Simulation summary

[HSE06] r-BN (R3m), sheet, 1 layer: calculated smallest direct gap = 6.100 eV; vs experiment: BN (hexagonal (h-BN), P63/mmc): smallest direct gap 6.45 eV (film, doped, 300 K, photocurrent excitation spectroscopy)